Simulation summary

PBEsol, at 300 K with vibrations run on B2 FeCo [Pm-3m] finished: volume at 300 K with vibrations by PBEsol = 11.08 Å³ per atom; vs measured: volume 11.66 Å³/atom (diffraction)